Simulation summary

orthorhombic Y$_{6}$MgNi$_{2}$ in Immm by r²SCAN → volume 25.9 Å³/atom
rhombohedral Mg$_{3}$AsP in R$\bar{3}$ by HSE06+D3 → formation energy -0.70 eV/atom
tetragonal MoGaGe$_{2}$ in P4$_{2}$/mnm, temperature: 300 by Boltzmann equation in PET-MAD, on a structure that the potential relaxed and DFT didn't → mean lattice thermal conductivity at 300 K by the Boltzmann equation in a learned potential 4.18 W/(m K), lattice thermal conductivity in its best direction at 300 K by the Boltzmann equation in a learned potential 4.29 W/(m K), lattice thermal conductivity in its worst direction at 300 K by the Boltzmann equation in a learned potential 3.96 W/(m K), ratio of the best direction's lattice thermal conductivity to the worst's at 300 K by the Boltzmann equation in a learned potential 1.08, mean lattice thermal conductivity with one isotope of each element at 300 K by the Boltzmann equation in a learned potential 4.34 W/(m K), mean width of the phonons, as a share of their frequency, at 300 K by the Boltzmann equation in a learned potential 1.37 %
tetragonal MgMnPd in P4/mmm by r²SCAN → volume 16.3 Å³/atom
monoclinic Ag$_{2}$NOF$_{7}$ in P2$_{1}$ by r2SCAN+rVV10 → formation energy -1.01 eV/atom
monoclinic LiGaO$_{2}$ in Cm by HSE06 → theoretical least direct gap 3.42 eV, density 4.21 g/cm³, energy above competing phases 33 meV/atom; vs expt.: LiGaO2 (Pna21): band gap = 5.6 eV (powder, optical band gap); LiGaO2 (orthorhombic, point group mm2, Pna21): density = 4.187 g/cm³ (single crystal)
monoclinic Ba$_{2}$Sr$_{2}$AsPH$_{2}$ in P2$_{1}$ by a fit to the RPA's screening (on r2SCAN's bands) → inverse range of the screening 1.17 Å⁻¹
hexagonal InGa$_{2}$N$_{3}$ in P6$_{1}$ by r²SCAN → volume 12.7 Å³/atom
hexagonal MgTiNbN$_{3}$ in P6$_{3}$mc by r²SCAN → formation energy -1.55 eV/atom
orthorhombic Ba$_{2}$MoO$_{5}$ in P2$_{1}$2$_{1}$2$_{1}$, (010) surface by r²SCAN → ionization energy 3.95 eV
rhombohedral RhH$_{3}$ in R$\bar{3}$c by r²SCAN → density 6.44 g/cm³, energy above competing phases 127 meV/atom, cohesive energy 3.01 eV/atom
hexagonal Ti$_{5}$Si$_{3}$C in P6$_{3}$/mcm, (0001) surface by r²SCAN → work function 3.22 eV